{"formula": "tetragonal Si5CGe4", "sg": "I-4m2, No. 119", "case": "+1.2% shear, axes [110] and [001]", "xc": "GGA-PBEsol", "computed bandgap [eV]": 0.00}
{"formula": "tetragonal BaZnAl3", "sg": "I-4m2, No. 119", "xc": "GGA-PBEsol", "computed bandgap [eV]": 0.00}
{"formula": "orthorhombic Ti2Rh4SiGe", "sg": "Cmmm, No. 65", "xc": "HISS", "computed bandgap [eV]": 0.00}
{"formula": "cubic Ba2MgTeO6", "sg": "Fm-3m, No. 225", "xc": "r2SCAN+rVV10", "computed bandgap [eV]": 2.86}
{"formula": "monoclinic Rb6H4IBr", "sg": "C2/m, No. 12", "xc": "DD-r2SCANH", "computed bandgap [eV]": 5.97}
{"formula": "rhombohedral Rb2BaSrI6", "sg": "R3, No. 146", "xc": "HSE", "computed bandgap [eV]": 5.03}
{"formula": "tetragonal BeGaAlTe4", "sg": "I-4, No. 82", "case": "+0.8% equibiaxial strain in (001)", "xc": "GW (G0W0@PBEsol)", "computed bandgap [eV]": 1.86}
{"formula": "Ge5S3Se2", "sg": "C2/m", "xc": "r²SCAN", "computed bandgap [eV]": 0.00}
{"formula": "rhombohedral ordered GaP0.8Sb0.2", "sg": "R3m, No. 160", "xc": "r²SCAN", "computed bandgap [eV]": 0.23}
{"formula": "hexagonal RuPd5", "sg": "P-62m, No. 189", "case": "uniaxial [11-20] strain of +3%", "xc": "HSE", "computed bandgap [eV]": 0.00}
{"formula": "tetragonal SrFe2PAs", "sg": "I4mm, No. 107", "xc": "HISS+SOC", "computed bandgap [eV]": 0.00}
{"formula": "LaTeO3F", "sg": "P-1", "xc": "HSE", "computed bandgap [eV]": 5.08}
{"formula": "cubic Co3Al", "sg": "Fm-3m, No. 225", "xc": "TM", "computed bandgap [eV]": 0.00}
{"formula": "tetragonal Al3NAs2", "sg": "I-4m2, No. 119", "case": "pressurized to 12 GPa", "xc": "LAK", "computed bandgap [eV]": 1.02}
{"formula": "orthorhombic ZrTiPt", "sg": "Imma, No. 74", "xc": "HSE", "computed bandgap [eV]": 0.00}
{"formula": "trigonal InAl2N3", "sg": "P3m1, No. 156", "case": "pressurized to 3 GPa", "xc": "r²SCAN", "computed bandgap [eV]": 1.63}
{"formula": "cubic ZrCoBi", "sg": "F-43m, No. 216", "case": "uniaxial [110] strain of +1%", "xc": "GGA-PBEsol", "computed bandgap [eV]": 0.99}
{"formula": "tetragonal IrPt4Al5", "sg": "P4/m, No. 83", "xc": "TPSS", "computed bandgap [eV]": 0.00}
{"formula": "trigonal In3Ga3As4P2", "sg": "P3m1, No. 156", "xc": "DFT-LDA", "computed bandgap [eV]": 0.00}
{"formula": "tetragonal ordered Ga0.75Al0.25N", "sg": "I-42m, No. 121", "case": "uniaxial [001] strain of -4.5%", "xc": "HSE", "computed bandgap [eV]": 3.60, "measured": "Ga0.75Al0.25N (alloy, P63mc): band gap = 3.95 eV (film, 106 nm, 300 K, spectroscopic ellipsometry)"}
{"formula": "rhombohedral ZnGa4P4S", "sg": "R3m, No. 160", "xc": "DD-PBE0", "computed bandgap [eV]": 2.21}
{"formula": "TiW2C2", "sg": "Immm", "case": "on the lattice of TiV2C2", "xc": "HSE", "computed bandgap [eV]": 0.00}
{"formula": "TaNi2Al", "sg": "Fm-3m", "xc": "HSE", "computed bandgap [eV]": 0.00, "measured": "band gap = 0 eV (Heusler, a metal, no gap)"}
{"formula": "cubic Si", "sg": "Ia-3, No. 206", "case": "pressurized to 3 GPa", "xc": "GGA-PBEsol", "computed bandgap [eV]": 0.00, "measured": "Si (Ia-3) at ambient pressure: band gap = 0.03 eV (far-infrared transmission)"}
{"formula": "NbSi4C2Ge3", "sg": "Imm2", "xc": "HISS", "computed bandgap [eV]": 0.00}
{"formula": "orthorhombic Hf2ZrGa3", "sg": "Cmmm, No. 65", "xc": "r2SCAN+rVV10", "computed bandgap [eV]": 0.00}
{"formula": "tetragonal Ru2FePd5", "sg": "I4/mmm, No. 139", "xc": "HSEsol", "remark": "not the ground state", "computed bandgap [eV]": 0.00}
{"formula": "Al2B3N5", "sg": "I-4m2", "case": "at 2 GPa", "xc": "HSE", "computed bandgap [eV]": 3.75}
{"formula": "cubic BeTe", "sg": "F-43m, No. 216", "xc": "DFT-LDA", "computed bandgap [eV]": 1.92, "measured": "band gap = 2.8 eV (indirect)"}
{"formula": "cubic Al4As3Bi", "sg": "P-43m, No. 215", "case": "in the unit cell of Ga4As3Bi", "xc": "QSGW", "computed bandgap [eV]": 1.15}
{"formula": "InGaCdO4", "sg": "R3m", "case": "on the lattice of InGaZnO4", "xc": "mBEEF", "computed bandgap [eV]": 1.75}
{"formula": "monoclinic HfSe3", "sg": "P21/m, No. 11", "case": "uniaxial [010] strain of +0.75%", "xc": "HSE06+D3(BJ)", "computed bandgap [eV]": 0.67, "measured": "unstrained HfSe3 (ZrSe3 type, P21/m): optical gap = 1.02 eV (diffuse reflectance spectroscopy)"}